Calculated properties

rVV10 run on CTe2 in Pbcn finished: calculated band gap Eg = 0.55 eV
DFT-r2SCAN run on ZrTiPd2 in P4/mmm, -0.5% biaxial strain in the (001) plane finished: average DOS within approximately ±0.2 eV of the Fermi level = 0.824 states/eV per atom, mean magnitude of the group velocity on the Fermi surface = 4.072 10⁵ m/s, energy relative to the unstrained structure = 0.445 meV/atom, average in-plane stress (tensile positive) = -0.967 GPa
DFT-r2SCAN run on Hf3FeCu in Fmmm (remark: doubtful) finished: cell parameter along the c axis = 14.41 Å
DFT-PBEsol run on CaAg2S4 in I41/a finished: mean atomic volume = 20.5 Å³ per atom
LAK run on PbSi4O9 in P-6c2 (remark: doubtful: it includes the strain energy of another functional's geometry) finished: heat of formation = -2.81 eV atom⁻¹
rev-vdW-DF2 run on V2N in P42/mnm finished: average DOS within approximately ±0.2 eV of the Fermi level = 0.902 states/eV per atom
DFT-r2SCAN run on Sn3Zn2CdSe3Te3 in P31m finished: mean atomic volume = 29.9 Å³ per atom
LAK run on Zr6FeBi2 in P-62m (remark: doubtful: it includes the strain energy of another functional's geometry) finished: heat of formation = -0.14 eV atom⁻¹
r²SCAN+D3(BJ) run on InBiS in C2/m finished: mean atomic volume = 30.1 Å³ per atom
DFT-r2SCAN run on TiMoNiGa5 in Pmm2 finished: spectral reflectance at 589 nm = 45.29 %, refractive index at 589 nm = 3.398, extinction coefficient k at 589 nm = 2.345, refractive index at 193 nm = 1.766, extinction coefficient k at 193 nm = 3.028
HSE06+D3(BJ) run on SbO2IF8 in P21/c, at 8 GPa finished: mean atomic volume = 11.2 Å³ per atom [observed: SbO2IF8 (P21/c) at ambient pressure: volume 14.60 Å³/atom (diffraction)]
PET-OMat-S (machine-learned potential) run on Zn2TiO4 in P4322, -1.5% biaxial strain in the (001) plane finished: mean atomic volume = 11.1 Å³ per atom [observed: unstrained Zn2TiO4 (P4322): volume 10.81 Å³/atom (diffraction)]
MACE-MPA-0 (machine-learned potential) run on NbMo8 in I4/mmm, (001) plane strained biaxially by +1%, remaining dimensions unchanged finished: energy relative to the unstrained structure = 6.988 meV/atom, average in-plane stress (tensile positive) = 6.825 GPa
DFT-PBEsol run on SrGa2 in P6/mmm finished: mean atomic volume = 25.0 Å³ per atom
WC run on Sr2AuP in R3m, with the lattice vectors of Ba2AuP finished: calculated minimum vertical band gap = 0.996 eV
MACE-MPA-0 (machine-learned potential) run on MgAlSc8Cd2Zn4 in P2/m finished: heat of formation = -0.31 eV atom⁻¹
PET-OMAD-S (machine-learned potential) run on TaNb6VC4 in P3m1 finished: mean atomic volume = 13.4 Å³ per atom
DFT-PBEsol run on Ce2LiCuO2S2 in P21/m finished: largest atomic spin magnetic moment = 0.893 μ_B
MACE-MPA-0 (machine-learned potential) run on Pd2P in Cmc21 finished: Voigt–Reuss–Hill shear modulus = 22.75 GPa, Hill Young's modulus EH = 64.72 GPa, Poisson's ratio (Voigt–Reuss–Hill average) = 0.423, isotropic aggregate VP = 4.338 km/s, S-wave velocity of the polycrystalline material = 1.588 km/s, ΘD (elastic) = 217.9 K
DFT-HSE06 run on CdHgSi2P4 in I-4 finished: calculated minimum vertical band gap = 2.006 eV, harmonic mean of the directional hole effective masses = 0.286 m₀
r²SCAN+D3(BJ) run on Ga2S3 in R-3m, at 4.5 GPa finished: mean atomic volume = 17.3 Å³ per atom [observed: Ga2S3 (Cc) at ambient pressure: volume 21.34 Å³/atom (294 K, diffraction)]
r²SCAN+rVV10 run on Ti2SSeTe2 in R3m finished: bulk modulus = 37 GPa
r²SCAN+D3(BJ) run on C34H28N4 in C2/m, at 6 GPa (remark: without LO-TO splitting) finished: highest Γ-point phonon frequency = 3302 cm^-1
DFT-r2SCAN run on NaCuSe in P63/mmc finished: calculated band gap Eg = 0.45 eV
MACE-MPA-0 (machine-learned potential) run on La4SnSbTe2 in P2/m finished: bulk modulus = 47 GPa
DFT-r2SCAN run on Pd6Ni2AgSn3 in C2/m finished: average DOS within approximately ±0.4 eV of the Fermi level = 0.355 states/eV per atom
BEEF-vdW run on AgMnAuAsTe4 in I-4 finished: net spin moment = 0.50 μB/atom
optB88-vdW run on Hf3Co8Cu in R3m finished: average DOS within approximately ±0.4 eV of the Fermi level = 1.318 states/eV per atom, spin polarization ratio near the Fermi energy = -33.08 %, largest atomic spin magnetic moment = 0.827 μ_B
DFT-PBEsol run on LiCd2GaSe3S in Cc finished: electron band mass = 0.14 m₀
DFT-r2SCAN run on Ti4CuNi in P4/mmm, at 2 GPa finished: a-axis lattice constant = 2.950 Å, cell parameter along the c axis = 10.09 Å, mass density = 5.934 g cm⁻³, mean nearest-neighbour distance = 2.632 Å, shortest Ni–X distance (X in the first shell) = 2.588 Å, longest Ni bond length in the first coordination shell = 2.588 Å
PET-OMAD-S (machine-learned potential) run on Ga3Al3P4Sb2 in P3m1 finished: mean atomic volume = 22.9 Å³ per atom
MACE-MPA-0 (machine-learned potential) run on MoCuCo in P21/m finished: heat of formation = 0.15 eV atom⁻¹